DFT results

Compound, Space group, System, Theory, Remark, Result, observed
NiFeGaO4, Imma, -, r2SCAN+U, -, magnetic moment 0.4 Bohr magnetons per atom, -
Pd8Si2P, C2/m, -, r2SCAN, -, 4d-projected local density of states at the Fermi level per eV per palladium atom 0.21; 3p-projected local density of states at the Fermi level per eV per silicon atom 0.32; 3p-projected local density of states at the Fermi level per eV per phosphorus atom 0.31, -
La6CoPd3, "P2_1/c, No. 14", -, r2SCAN, -, 5d orbital population per La atom (occupied states) 2.1; E_F-referenced center of mass of the occupied La 5d partial DOS -1.76 eV; 4f orbital population per La atom (occupied states) 0.2; E_F-referenced center of mass of the occupied La 4f partial DOS -1.85 eV; 3d orbital population per Co atom (occupied states) 7.9; E_F-referenced center of mass of the occupied Co 3d partial DOS -1.84 eV, -
CrMnAl24, "C2/m, No. 12", -, r2SCAN, -, average Bader charge of Cr -1.55 e; average Bader charge of Mn -1.99 e; average Bader charge of Al 0.15 e, -
KCoFe2Br8, "P1, No. 1", -, r2SCAN+U+rVV10, -, electron effective mass along an axis tilted 7 degrees from [1−10] 2.8 mₑ; electron effective mass along an axis tilted 7 degrees from [110] 15 mₑ, -
Tl3Co2PaO6, C2/m, -, r2SCAN+U shifted to the HSE06 gap, -, computed absorption onset relative to the band gap 0.61 eV; direct absorption onset at α = 10 μm⁻¹ 2.00 eV; direct contribution to the absorption coefficient at 589 nm 13 per μm; ideal solar cell efficiency for a 0.5 μm thick absorber with direct absorption only 16.4 %, -
Sc2CoPtGa4, "Amm2, No. 38", -, r2SCAN, -, magnetic moment 0.0 Bohr magnetons per atom, -
Zr4CoAu, P4/mcc, -, r2SCAN, -, enthalpy of formation -0.3 eV per atom, -
C13H12Br2N2Zn, P-1, -, r2SCAN+rVV10 shifted to the HSE06 gap, -, 589 nm refractive index along an indicatrix axis inclined at 7° to a 1.70; refractive index at 589 nm for light polarized at 20° to b 1.92; index of refraction at 589 nm almost perpendicular to the ab-plane 2.51, -
Zr6CoCu, "I4/mmm, No. 139", -, r2SCAN, -, interband ε_2 at 0.5 eV 92; interband ε_2 at 0.75 eV 72; interband ε_2 at 1 eV 55; interband ε_2 at 1.25 eV 39; interband ε_2 at 1.5 eV 30; interband ε_2 at 2 eV 22, -
LaCo2AsN, Cmcm, -, r2SCAN, -, "relative change in magnetic moment per unit volumetric strain, (dM/M)/(dV/V) 1.60; bulk modulus under hydrostatic loading 138 GPa", -
TiRuCl6, "P31m, No. 157", -, r2SCAN+U+rVV10, -, distance to the convex hull 0.0 meV/atom; density 3.24 g/cm3, -
4Ha-niobium diselenide, -, -, r2SCAN+rVV10, -, volume 22 Å^3/atom, volume 22.24 Å³/atom (diffraction)
LaNbRuGe2, I-4m2, -, r2SCAN, -, electric field gradient V_zz at La -9.07 ×10²¹ V/m²; asymmetry parameter η of the La EFG tensor 0.00; absolute value of the nuclear quadrupole coupling constant of lanthanum 45.2 MHz; highest ν_NQR(La) 9.69 MHz; electric field gradient V_zz at Nb 2.59 ×10²¹ V/m²; asymmetry parameter η of the Nb EFG tensor 0.00, -
C13H20Br2O5, "P1, No. 1", -, r2SCAN+rVV10 shifted to the HSE06 gap, -, static refractive index n(0) 1.62; electronic part of the relative permittivity (ε_el) 2.64; refractive index at 589 nm 1.64; birefringence in the long-wavelength limit 0.079; optical anisotropy Δn (589 nm) 0.084; constringence 57, -
SrZrNi2As2, "P6_3/mmc, No. 194", -, r2SCAN, -, electric field gradient V_zz at As -1.11 ×10²¹ V/m²; asymmetry parameter η of the As EFG tensor 0.00; absolute value of the nuclear quadrupole coupling constant of arsenic 8.32 MHz; highest ν_NQR(As) 4.16 MHz, -
NaAg2OsCl8, "P2/m, No. 10", 189Os Mössbauer spectrum, r2SCAN+rVV10, -, δ(Os) relative to the ¹⁸⁹Ir source 0.66 mm/s, -
Ca3PdAg8, "R3m, No. 160", -, r2SCAN, -, width of the hyperbolic region 0.00 eV; average interband dielectric loss factor ε″ over the 800–2500 nm band 37, -
Ba9Nb2(N3)N9, "P-1, No. 2", -, r2SCAN with spin–orbit coupling, -, hole-band spin splitting 0.00 meV; spin-splitting coefficient α_VB 0.00 eV Å; SOC-induced conduction-band spin splitting 0.00 meV; coefficient α of the linear-in-k spin splitting in the conduction band 0.00 eV Å, -
Ni12Pt2Ge7, P-6, -, r2SCAN, -, plasma frequency 3.97 eV; Fermi velocity v_F (rms) 4.56 ×10⁵ m/s; ρ·λ 14.9 ×10⁻¹⁶ Ω m²; plasma frequency along the direction where it is lowest 3.68 eV; maximum Drude plasma frequency 4.50 eV; figure of merit ρλ along the optimal transport axis 10.2 ×10⁻¹⁶ Ω m², -
CaMgGe2O6, C2/c, -, r2SCAN, -, hole effective mass at 4° from [10−1] 1.1 mₑ; m_h* (∥ b) 6.4 mₑ; hole eff. mass (30° from ab-plane normal) 8.2 mₑ, -
CaZn2In, "Fm-3m, No. 225", -, r2SCAN, -, R at λ = 450 nm 59 %; R at λ = 550 nm 74 %; R at λ = 633 nm 79 %; R at λ = 650 nm 80 %, -
dhcp iron monohydride, "P6_3/mmc, No. 194", -, r2SCAN, elastically unstable, density 6.90 g/cm3, -
AgAuSe4, P2/c, -, r2SCAN, -, average Bader volume of Ag 20.9 Å3; average Bader volume of Au 22.4 Å3; average Bader volume of Se 25.1 Å3, -